Simulation summary

[r2SCAN] ZrTiGe (No. 129): electronic density of states near the Fermi level (within about 0.4 eV) = 0.775 states/eV per atom
[MACE-MPA-0 (machine-learned potential)] hafnium(IV) silicate (No. 141): formation enthalpy = -3.4 eV atom⁻¹ [measured: formation enthalpy -2050 kJ/mol (powder, 298 K, drop solution calorimetry)]
[r2SCAN] LiSmTe2 (No. 166) (remark: doubtful: the cell isn't fully relaxed): electronic density of states near the Fermi level (within about 0.4 eV) = 0.757 states/eV per atom, near-E_F spin polarization = 63.62 %, highest spin magnetic moment among all atomic sites = 5.154 μB
[PET-OMat-S (machine-learned potential)] WFePt2 (No. 123): atomic volume = 15 Å³/atom
[r2SCAN] Ta4CoNi (Cmmm), 2 + 2 superlattice: formation enthalpy = -0.2 eV atom⁻¹
[r2SCAN] L21 MnCo2Sn: formation enthalpy = -0.2 eV atom⁻¹ [measured: formation enthalpy -62.41 kJ/mol (powder, 298 K, high-temperature direct synthesis calorimetry)]
[r2SCAN] scheelite hafnium germanate: absorption edge at α = 10 μm⁻¹ = 5.371 eV, reflectance at 589 nm = 12.44 %, refractive index at 589 nm = 2.090, Im(ñ) at 589 nm = 0.000, refractive index at 193 nm = 2.636, Im(ñ) at 193 nm = 0.413
[r2SCAN] lithium metathioborate (No. 122): directional harmonic mean hole mass ⟨1/m_h*⟩⁻¹ = 0.495 mₑ, median of the optical transition energies = 7.288 eV
[MACE-MPA-0+D3(BJ) (machine-learned potential)] Pb2HfZrO6 (Amm2), 1 + 1 superlattice: formation enthalpy = -2.7 eV atom⁻¹
[BEEF-vdW] CuInSeS (No. 6), 2 + 2 superlattice: G_Hill = 21.84 GPa, E_VRH = 57.75 GPa, Poisson's ratio (Voigt–Reuss–Hill average) = 0.322, polycrystalline longitudinal sound velocity = 4.087 km s⁻¹, polycrystalline shear wave velocity = 2.095 km s⁻¹, θ_D^el = 241.8 K
[r2SCAN] ZrTaV4 (F-43m), 1 + 1 superlattice: calculated band-gap energy = 0.0 eV
[PBEsol] Ba2Ca2SeSTe2 (No. 6), 1 + 1 superlattice: atomic volume = 32 Å³/atom
[WC] CaMgGeSiN4 (P1), 2 + 2 superlattice: CBM effective mass = 0.31 mₑ
[r2SCAN] AuSn2 (Fm-3m): formation enthalpy = 0.0 eV atom⁻¹ [measured: AuSn2 (Pbca): formation enthalpy -10.14 kcal/mol, or -0.1466 eV/atom (298.15 K)]
[r2SCAN] Sc4SbAsS2 (R-3m), 2 + 2 superlattice: calculated band-gap energy = 0.0 eV
[PBEsol] RhSiS (P21/c): formation enthalpy = -0.7 eV atom⁻¹